{"formula": "FH3O", "sg": "No. 62", "xc": "r²SCAN+rVV10", "shear modulus [GPa]": 12.2, "E [GPa]": 30.6, "Poisson ratio": 0.26, "theoretical density [g cm⁻³]": 1.74, "bulk modulus B [GPa]": 16.1, "AU": 2.7}
{"formula": "bismuth telluride Bi2Te3", "sg": "No. 164", "xc": "r²SCAN+rVV10", "shear modulus [GPa]": 14.4, "E [GPa]": 36.9, "Poisson ratio": 0.28, "theoretical density [g cm⁻³]": 7.46, "bulk modulus B [GPa]": 27.3, "AU": 0.65, "experiment": "Bi2Te3 (R-3m): shear modulus = 18 GPa (polycrystal, 300 K, resonant ultrasound), Young's modulus = 32 GPa; Bi2Te3 (alpha, rhombohedral tetradymite, R-3m): bulk modulus = 32.5 GPa; Bi2Te3 (hexagonal, R-3m): density = 7.74 g/cm³ (298 K)"}
{"formula": "Sr-La-Ga compound SrLa2Ga4", "sg": "No. 71", "xc": "r2SCAN", "shear modulus [GPa]": 30.0, "E [GPa]": 75.1, "Poisson ratio": 0.25, "theoretical density [g cm⁻³]": 5.66, "bulk modulus B [GPa]": 50.1, "AU": 0.25}
{"formula": "Hf-Ti-Rh compound Hf5TiRh4", "sg": "No. 123", "xc": "r2SCAN", "shear modulus [GPa]": 54.0, "E [GPa]": 146, "Poisson ratio": 0.35, "theoretical density [g cm⁻³]": 12.7, "bulk modulus B [GPa]": 166, "AU": 0.29}
{"formula": "Sc-Pd-Ga compound ScPd3Ga2", "sg": "No. 194", "xc": "r2SCAN", "shear modulus [GPa]": 53.4, "E [GPa]": 142, "Poisson ratio": 0.33, "theoretical density [g cm⁻³]": 8.76, "bulk modulus B [GPa]": 136, "AU": 0.15}
{"formula": "LuOBr", "sg": "P4/nmm", "xc": "r²SCAN+rVV10", "shear modulus [GPa]": 29.7, "E [GPa]": 72.4, "Poisson ratio": 0.22, "theoretical density [g cm⁻³]": 7.74, "bulk modulus B [GPa]": 29.8, "AU": 3.8}
{"formula": "Li2O6TeZr", "sg": "No. 146", "xc": "r2SCAN", "shear modulus [GPa]": 97.3, "E [GPa]": 235, "Poisson ratio": 0.21, "theoretical density [g cm⁻³]": 5.10, "bulk modulus B [GPa]": 133, "AU": 0.52}
{"formula": "TlLu(CO3)2", "sg": "C2/c", "xc": "r2SCAN", "shear modulus [GPa]": 23.9, "E [GPa]": 61.7, "Poisson ratio": 0.29, "theoretical density [g cm⁻³]": 5.91, "bulk modulus B [GPa]": 39.6, "AU": 6.9}
{"formula": "CrO6SbSn", "sg": "No. 163", "xc": "r²SCAN+U", "shear modulus [GPa]": 113, "E [GPa]": 287, "Poisson ratio": 0.27, "theoretical density [g cm⁻³]": 6.49, "bulk modulus B [GPa]": 207, "AU": 0.27}
{"formula": "Mg3RhGa3", "sg": "C2/m", "xc": "r2SCAN", "shear modulus [GPa]": 24.4, "E [GPa]": 64.6, "Poisson ratio": 0.32, "theoretical density [g cm⁻³]": 5.01, "bulk modulus B [GPa]": 53.7, "AU": 3.3}
{"formula": "Ba2InAlSe5", "sg": "Cmc21", "xc": "r²SCAN+rVV10", "shear modulus [GPa]": 17.2, "E [GPa]": 45.5, "Poisson ratio": 0.32, "theoretical density [g cm⁻³]": 5.26, "bulk modulus B [GPa]": 39.9, "AU": 2.3}
{"formula": "Ba5Ga5Ge", "sg": "P-6m2", "xc": "r2SCAN", "shear modulus [GPa]": 20.1, "E [GPa]": 49.9, "Poisson ratio": 0.24, "theoretical density [g cm⁻³]": 5.53, "bulk modulus B [GPa]": 32.1, "AU": 0.11}
{"formula": "Sc-Zr-In compound Sc2Zr3In3", "sg": "No. 47", "xc": "r2SCAN", "shear modulus [GPa]": 35.0, "E [GPa]": 92.2, "Poisson ratio": 0.32, "theoretical density [g cm⁻³]": 6.57, "bulk modulus B [GPa]": 83.5, "AU": 3.8}
{"formula": "Fe-Zn-Al compound FeZn2Al", "sg": "No. 139", "xc": "r2SCAN", "shear modulus [GPa]": 63.2, "E [GPa]": 161, "Poisson ratio": 0.28, "theoretical density [g cm⁻³]": 6.77, "bulk modulus B [GPa]": 119, "AU": 1.9}
{"formula": "Ni5SnO4(BO3)2", "sg": "Pnma", "xc": "r²SCAN+U", "shear modulus [GPa]": 82.5, "E [GPa]": 215, "Poisson ratio": 0.30, "theoretical density [g cm⁻³]": 5.63, "bulk modulus B [GPa]": 179, "AU": 0.54}
{"formula": "Ca6O2Sb3", "sg": "No. 139", "xc": "r²SCAN+rVV10", "shear modulus [GPa]": 23.8, "E [GPa]": 62.3, "Poisson ratio": 0.31, "theoretical density [g cm⁻³]": 3.86, "bulk modulus B [GPa]": 53.5, "AU": 1.6}
{"formula": "strontium lanthanum aluminum nitride SrLa2AlN", "sg": "No. 123", "xc": "r²SCAN+rVV10", "shear modulus [GPa]": 40.7, "E [GPa]": 100, "Poisson ratio": 0.23, "theoretical density [g cm⁻³]": 5.03, "bulk modulus B [GPa]": 61.1, "AU": 0.06}
{"formula": "GeVO2", "sg": "C2/m", "xc": "r²SCAN+U", "shear modulus [GPa]": 62.7, "E [GPa]": 162, "Poisson ratio": 0.30, "theoretical density [g cm⁻³]": 5.33, "bulk modulus B [GPa]": 128, "AU": 0.98}
{"formula": "lanthanum indium telluride LaInTe2", "sg": "No. 166", "xc": "r²SCAN+rVV10", "shear modulus [GPa]": 18.0, "E [GPa]": 45.1, "Poisson ratio": 0.25, "theoretical density [g cm⁻³]": 5.79, "bulk modulus B [GPa]": 30.4, "AU": 1.9}
{"formula": "Gd3O7Sb", "sg": "No. 63", "xc": "r2SCAN", "shear modulus [GPa]": 89.3, "E [GPa]": 227, "Poisson ratio": 0.27, "theoretical density [g cm⁻³]": 7.77, "bulk modulus B [GPa]": 164, "AU": 0.05}
{"formula": "barium titanium oxide BaTi8O16", "sg": "No. 82", "xc": "r²SCAN+U", "shear modulus [GPa]": 38.5, "E [GPa]": 106, "Poisson ratio": 0.37, "theoretical density [g cm⁻³]": 4.20, "bulk modulus B [GPa]": 139, "AU": 12}
{"formula": "Hf2CTe", "sg": "P63/mmc", "xc": "r2SCAN", "shear modulus [GPa]": 104, "E [GPa]": 254, "Poisson ratio": 0.22, "theoretical density [g cm⁻³]": 11.7, "bulk modulus B [GPa]": 150, "AU": 0.03}
{"formula": "Hf-Fe-Rh compound Hf4Fe3Rh", "sg": "No. 47", "xc": "r2SCAN", "shear modulus [GPa]": 75.2, "E [GPa]": 196, "Poisson ratio": 0.30, "theoretical density [g cm⁻³]": 12.8, "bulk modulus B [GPa]": 165, "AU": 0.25}
{"formula": "Ti-Fe-Ir compound TiFeIr6", "sg": "No. 123", "xc": "r2SCAN", "shear modulus [GPa]": 174, "E [GPa]": 440, "Poisson ratio": 0.27, "theoretical density [g cm⁻³]": 18.6, "bulk modulus B [GPa]": 315, "AU": 0.64}
{"formula": "Sr-Ir-Al compound SrIrAl", "sg": "No. 129", "xc": "r2SCAN", "shear modulus [GPa]": 27.9, "E [GPa]": 71.8, "Poisson ratio": 0.29, "theoretical density [g cm⁻³]": 7.51, "bulk modulus B [GPa]": 51.9, "AU": 1.2}
{"formula": "yttrium copper sulfide YCu3S3", "sg": "No. 148", "xc": "r2SCAN", "shear modulus [GPa]": 38.4, "E [GPa]": 100, "Poisson ratio": 0.30, "theoretical density [g cm⁻³]": 5.10, "bulk modulus B [GPa]": 83.7, "AU": 0.50, "experiment": "YCu3S3 (trigonal, P-3): density = 4.7 g/cm³ (pycnometric)"}
{"formula": "Ba-Zn-Ga compound Ba3Zn2Ga3", "sg": "No. 12", "xc": "r2SCAN", "shear modulus [GPa]": 17.8, "E [GPa]": 44.9, "Poisson ratio": 0.26, "theoretical density [g cm⁻³]": 5.22, "bulk modulus B [GPa]": 31.1, "AU": 1.3}
{"formula": "Fe-Pt-Cu compound FePt2Cu", "sg": "No. 47", "xc": "r2SCAN", "shear modulus [GPa]": 79.5, "E [GPa]": 213, "Poisson ratio": 0.34, "theoretical density [g cm⁻³]": 15.5, "bulk modulus B [GPa]": 219, "AU": 1.1, "experiment": "FePt2Cu (tulameenite, P4/mmm): density = 14.9 g/cm³"}
{"formula": "PSe2Y4", "sg": "No. 166", "xc": "r²SCAN+rVV10", "shear modulus [GPa]": 46.3, "E [GPa]": 115, "Poisson ratio": 0.24, "theoretical density [g cm⁻³]": 5.11, "bulk modulus B [GPa]": 74.3, "AU": 0.73}
{"formula": "barium hafnium tin oxide Ba2HfSnO6", "sg": "No. 225", "xc": "r2SCAN", "shear modulus [GPa]": 103, "E [GPa]": 257, "Poisson ratio": 0.24, "theoretical density [g cm⁻³]": 7.75, "bulk modulus B [GPa]": 166, "AU": 0.01}
{"formula": "Th(SO4)(TeO3)", "sg": "P21/c", "xc": "r²SCAN+rVV10", "shear modulus [GPa]": 33.9, "E [GPa]": 84.9, "Poisson ratio": 0.25, "theoretical density [g cm⁻³]": 6.12, "bulk modulus B [GPa]": 53.4, "AU": 0.85}
{"formula": "Y2PdCu3Ga4", "sg": "P-4m2", "xc": "r2SCAN", "shear modulus [GPa]": 37.8, "E [GPa]": 101, "Poisson ratio": 0.34, "theoretical density [g cm⁻³]": 7.31, "bulk modulus B [GPa]": 107, "AU": 0.87}